According to r2SCAN+rVV10, ordered W0.75Mo0.25Te0.5Se1.5 (space group P-6m2) has a highest phonon frequency of 350 cm-1, a highest longitudinal phonon frequency at gamma of 350 cm-1, a mean phonon frequency of 181 cm-1, a Debye temperature of the mean phonon frequency of 346 K, a widest phonon gap of 0 cm-1 and a zero point energy of 33.6 meV/atom.
According to r2SCAN and r2SCAN+rVV10, SrCa8Sb6 (space group R-3) has a highest polar longitudinal frequency of 222 cm-1.
According to r2SCAN, AuTaS2 (space group P-6m2) has a mean phonon frequency of 231 cm-1, a Debye temperature of the mean phonon frequency of 444 K, a widest phonon gap of 109 cm-1, a zero point energy of 43.0 meV/atom and an isochoric specific heat at 298 K of 0.198 J/(g K).
According to r2SCAN+rVV10, monoclinic GeP (remark: without LO-TO splitting) has a top optical phonon of 378 cm⁻¹. In experiments on it, the highest zone-centre phonon is 375 cm⁻¹ (single crystal, polarised Raman).
At the r2SCAN+SOC level, Pt2NiGe (space group Fmmm) (remark: The undoped crystal's own electrons and holes change the coefficient by 10 μV/K or more up to 10²¹ per cm³ at 300 K, up to 10²¹ at 600 K and up to 10²¹ at 900 K, and the second set's often at heavier doping and lower temperature too. Those values, of which some even have their sign reversed, hang on the overlap, and on giving electrons and holes the same relaxation time. HSE06 gives these bands no gap) shows a undoped Seebeck coefficient (300 K) of 24 μV/K, a undoped Seebeck coefficient (600 K) of 19 μV/K and a undoped Seebeck coefficient (900 K) of -9 μV/K.
At the r2SCAN+U level, Ni2GaSbO6 (space group R3) (remark: without LO-TO splitting) shows a top optical phonon of 705 cm⁻¹.
At the r2SCAN level, ordered Ga1.5Al0.5O3 (space group R-3) shows a thermal expansion at 300 K (a) of 6.1 ppm/K, a thermal expansion at 300 K (b) of 6.1 ppm/K and a thermal expansion at 300 K (c) of 7.7 ppm/K.
According to r2SCAN, Ba3MgIr2O9 (space group P63/mmc) (remark: may be too low, without LO-TO splitting) has a highest phonon frequency of 745 cm-1.
According to r2SCAN+rVV10, K2B2Se7 (space group C2/c) (at 300 K) has a median free path (heat carriers) of 22 nm, a median speed (heat carriers) of 1.5 km/s and a median lifetime (heat carriers) of 12 ps.
At the r2SCAN+SOC level, BeCdSn2As4 (space group I-42m) (remark: The undoped crystal's own electrons and holes change the coefficient by 10 μV/K or more up to 10¹⁹ per cm³ at 600 K and up to 10²⁰ at 900 K, and the second set's often at heavier doping and lower temperature too. Those values, of which some even have their sign reversed, hang on the gap, and on giving electrons and holes the same relaxation time. r2SCAN usually makes a gap too narrow. HSE06 gives these bands a gap of 0.60 eV) shows a undoped Seebeck coefficient (300 K) of -287 μV/K, a undoped Seebeck coefficient (600 K) of -182 μV/K and a undoped Seebeck coefficient (900 K) of -134 μV/K.
According to r2SCAN+rVV10 and r2SCAN, SrTeS3 (space group Pna21) has a largest shear thickness coupling k2 of 9.7 %, a largest clamped film e31f of 0.33 C/m² and a largest harvesting figure of 0.87 GPa.
At the r2SCAN+SOC level, electrons in the conduction band of TiNb(PO4)3 (space group R3c) (remark: The electrons are so heavy that they may hop rather than move in bands, which the calculation assumes) shows a highest power factor over relaxation time (300 K) of 6.8 ×10¹⁰ W/(m K² s), a highest power factor over relaxation time (600 K) of 7.6 ×10¹⁰ W/(m K² s) and a highest power factor over relaxation time (900 K) of 7.3 ×10¹⁰ W/(m K² s).